At the DD-RSH-CAM with spin-orbit coupling level, NaBi3S5 (space group P-1) shows a calculated band gap of 1.38 eV.
According to r²SCAN, Be2ZrO4 (space group Pba2) has a calculated least direct gap of 3.34 eV.
At the r²SCAN level, Fe2Co7Al2B8 (space group Immm) shows a net moment of 0.00 μB/atom.
At the r2SCAN+rVV10 level, AgSbTe (space group C2/m) shows a calculated band gap of 0.00 eV.
According to r²SCAN, MgAl2HfN4 (space group Pc) has a calculated least direct gap of 4.56 eV.
According to r²SCAN, Rh8ZnSi3 (space group Pm) has a shear modulus of 88 GPa and a Young's modulus of 234 GPa.
At the r²SCAN level, a (111)-oriented Heusler Ru2FeSi surface shows a surface energy of 3.00 J/m2.
At the HSE06 level, AlGeO3 (space group P-31m) (temperature: 300) shows a lattice thermal conductivity along c at 300 K by the Boltzmann equation in HSE06 of 33.10 W/(m K) and a rise in the lattice thermal conductivity in HSE06 at 300 K with one isotope of each element of 3.8 %.
At the r²SCAN level, a (11-21)-oriented GaP surface (space group P6_3/mmc) shows a surface energy of 0.10 J/m2. In the lab, GaP (zinc-blende, F-43m) shows a surface energy of 1.9 J/m² ((110) face).
According to HSE06, Na3In2Hf4N8F (space group P3m1) has a volume of 12.6 Å³/atom.
According to r²SCAN, ZrO2-type SnO2 (space group Pbca) has a volume of 11.5 Å³/atom. Experimentally, SnO2 (P42/mnm) has a volume of 11.91 Å³/atom (diffraction).
At the Boltzmann equation in PET-MAD, on a structure that the potential relaxed and DFT didn't level, Ba2SrPb6Ge6O21 (space group R-3c) (temperature: 300) shows a share of the lattice thermal conductivity that is tunnelling between modes at 300 K by the Boltzmann equation in a learned potential of 43.85 %, a share of the heat-carrying phonons' scattering that is by four-phonon collisions at 300 K by the Boltzmann equation in a learned potential of 11.6 %, a free path beyond which half of the heat is carried at 300 K by the Boltzmann equation in a learned potential of 19.7 nm, a lattice thermal conductivity along a at 300 K by the Boltzmann equation in a learned potential of 0.69 W/(m K), a lattice thermal conductivity along b at 300 K by the Boltzmann equation in a learned potential of 0.69 W/(m K) and a lattice thermal conductivity along c at 300 K by the Boltzmann equation in a learned potential of 0.86 W/(m K).